Computed values

According to PET-MAD-S 1.6 (machine-learned potential), GeSi2 (P-3m1) (-3.6% (0001) biaxial strain) has a V/N of 19.8 Å^3/atom.
According to PBEsol, Pb3C2Ge (Cm) has a V/N of 22.2 Å^3/atom.
At the rigid-ion Morse (force field) level, ordered SrZr0.5Ti0.5O3 (P4mm) (remark: doubtful) shows a V/N of 13.3 Å^3/atom.
At the PBEsol level, orthorhombic magnesium germanium nitride (Pna21) (+3% uniaxial strain parallel to [010]) shows a V/N of 11.9 Å^3/atom.
According to PET-MAD-S 1.6 (machine-learned potential), Na6PBi (P-6m2) has a V/N of 26.8 Å^3/atom.
According to r2SCAN, KO4I (I41/a) has a V/N of 17.1 Å^3/atom. Experimentally, it has a volume of 17.49 Å³/atom (diffraction).
At the GFN1-xTB (tight binding) level, Ga2AlP3 (I-4m2) (-1.6% (001) biaxial strain) shows a V/N of 21.7 Å^3/atom.
According to MACE-MPA-0 (machine-learned potential), cubic cesium lead tribromide (+1.6% uniaxial strain parallel to [111]) has a V/N of 43.6 Å^3/atom. Experimentally, unstrained CsPbBr3 (Pm-3m) has a volume of 40.45 Å³/atom (diffraction).
At the LDA level, wurtzite ZnS (P63mc) shows a V/N of 18.5 Å^3/atom. As measured, it has a volume of 19.81 Å³/atom (diffraction).
According to optB88-vdW, 1T-hafnium disulphide has a V/N of 22.2 Å^3/atom.
At the PBEsol level, Na2AgScF6 (Fm-3m) shows a V/N of 16.2 Å^3/atom.
At the PBE+D3(BJ) level, ordered Mg0.5Zn0.5O (P3m1) (-2% uniaxial strain parallel to [0001]) shows a V/N of 11.9 Å^3/atom.
At the PBEsol level, InSbNi2O6 (R3) shows a V/N of 10.9 Å^3/atom.
At the PBEsol level, HfTi2Ni2Si3 (Pm) (+2% (001) biaxial strain) shows a V/N of 14.3 Å^3/atom.
At the SevenNet-0 (machine-learned potential) level, tantalum(V) oxide (Cmmm) shows a V/N of 14.1 Å^3/atom. In experiments on Ta2O5 (Pmmm), the volume is 12.73 Å³/atom (diffraction).
At the PBEsol level, PtAl4 (Ccce) shows a V/N of 17.5 Å^3/atom.
At the PET-OMat-S+D3(BJ) (machine-learned potential) level, InAlO3 (P63/mmc) (P = 9 GPa) shows a V/N of 10.6 Å^3/atom.
According to r2SCAN, LuAl2GaO6 (R3) has a V/N of 9.9 Å^3/atom.
At the r2SCAN level, Al4NPAs2 (R3m) (P = 6 GPa) shows a V/N of 17.8 Å^3/atom.
At the r2SCAN level, Pb3Hg3Zn2Se8 (Cmm2) shows a V/N of 31.1 Å^3/atom.
According to r2SCAN, LiBiTiSnO6 (R3) (+0.75% uniaxial strain parallel to [11-20]) has a V/N of 12.0 Å^3/atom.
At the PBE level, Ba2TiPbO6 (P4/mmm) (P = 10 GPa) shows a V/N of 13.7 Å^3/atom.
At the PET-OMat-S (machine-learned potential) level, Sn2CGe (P3m1) shows a V/N of 22.8 Å^3/atom.
At the SevenNet-l3i5 (machine-learned potential) level, Na3Ta2NbO9 (P-3m1) shows a V/N of 12.7 Å^3/atom.
According to r2SCAN, LaLuSc2O6 (P-3m1) (+0.5% (0001) biaxial strain) has a V/N of 14.2 Å^3/atom.
According to r2SCAN, ordered Ba0.5Sr0.5HfO3 (P4/mmm) has a V/N of 14.1 Å^3/atom.
According to PBEsol, BaPbSn2O6 (P4/mmm) (+0.8% uniaxial strain along [110]) has a V/N of 13.8 Å^3/atom.
According to PET-OMAD-S (machine-learned potential), ordered Cu2Sb0.25As0.75 (Amm2) (-1% (010) biaxial strain) has a V/N of 14.1 Å^3/atom.
According to PBEsol, Nb4VC2N3 (P-6m2) has a V/N of 10.5 Å^3/atom.
At the PBE level, NaAgGeS3 (P21) shows a V/N of 24.5 Å^3/atom.
According to PET-MAD-S 1.6 (machine-learned potential), Sc5Al2N7 (R-3m) has a V/N of 10.4 Å^3/atom.
At the r2SCAN level, MgVAsO6 (Cm) (-0.75% uniaxial strain parallel to [001]) shows a V/N of 12.2 Å^3/atom.